First-principles data

RuCoAl₂ (space group #123) by DFT-r2SCAN → mean atomic volume 12.3 Å³ per atom
TaNbW₂O₈ (space group #35), (010) plane strained biaxially by -1% by PET-OMat-S (machine-learned potential) (remark: doubtful: it relaxed to a cell whose proportions differ from the given one's by over 8%) → mean atomic volume 12.4 Å³ per atom
Al₃PAs₂ (space group #119), -1.5% axial strain in the [100] direction by DFT-PBE → mean atomic volume 22.4 Å³ per atom
MoIrSi (space group #216) by DFT-PBEsol → mean atomic volume 16.3 Å³ per atom
TaVO₅ (space group #107), at 8 GPa by DFT-PBEsol → mean atomic volume 16.0 Å³ per atom [experimental value: TaVO5 (Pnma) at ambient pressure: volume = 16.19 Å³/atom (diffraction)]
TiSiO4 (space group P-3m1), at 6 GPa by rigid-ion Morse (force field) → mean atomic volume 19.0 Å³ per atom
TmAgGe (space group #189) by MACE-MPA-0 (machine-learned potential) → mean atomic volume 20.3 Å³ per atom
Mg₃Zn₄S₃Se₄ (space group #44), (001) plane strained biaxially by -4.5% by SevenNet-l3i5 (machine-learned potential) → mean atomic volume 22.6 Å³ per atom
Ge3C (space group P-6m2) by DFT-PBE → mean atomic volume 18.0 Å³ per atom
Pb₂HfTiO₆ (space group #99), (001) plane strained biaxially by +3% by MACE-MPA-0 (machine-learned potential) → mean atomic volume 14.3 Å³ per atom
monoclinic Nb₆C₅ (space group #12), +1.2% axial strain in the [100] direction by PET-OMat-S (machine-learned potential) → mean atomic volume 12.5 Å³ per atom [experimental value: unstrained Nb6C5 (C2/m): volume = 12.00 Å³/atom (diffraction)]
TiMoTe4 (space group P-6m2), -1.5% biaxial strain in the (0001) plane by rev-vdW-DF2 → mean atomic volume 25.9 Å³ per atom
SnGe (space group #194) by DFT (LDA) → mean atomic volume 22.9 Å³ per atom
Ca₂AgGa (space group #38) by DFT-PBE → mean atomic volume 27.3 Å³ per atom
InGaPAs (space group #156) by DFT (LDA) → mean atomic volume 23.3 Å³ per atom
Ge₃SiC (space group #160), -1% axial strain in the [0001] direction by DFT-PBEsol → mean atomic volume 17.7 Å³ per atom
Ta₃NbCo₈ (space group #160), (0001) plane strained biaxially by +1.5% by PET-OMat-S (machine-learned potential) → mean atomic volume 12.9 Å³ per atom
Tm3Co8Sn4 (space group P63mc) by DFT-PBE → mean atomic volume 16.7 Å³ per atom
HfO2 (space group Pca21) by DFT-PBEsol → mean atomic volume 11.1 Å³ per atom [experimental value: HfO2 (P21/c): volume = 11.53 Å³/atom (diffraction)]
Mg₂Ni₃P (space group #166), +1% axial strain in the [0001] direction by MACE-MPA-0 (machine-learned potential) → mean atomic volume 12.9 Å³ per atom
ZrNbMo₂N₄ (space group #10), (001) plane strained biaxially by +1.5% by DFT-PBEsol → mean atomic volume 10.7 Å³ per atom
SrCaCo₂O₄ (space group #139), (110) plane strained biaxially by +0.75% by DFT-PBE → mean atomic volume 12.7 Å³ per atom
La₂PbSnO₆ (space group #148), -1.2% axial strain in the [112̄0] direction by DFT-PBE → mean atomic volume 16.5 Å³ per atom
MgZnO2 (space group P3m1) by CHGNet 0.3.0 (machine-learned potential) → mean atomic volume 9.9 Å³ per atom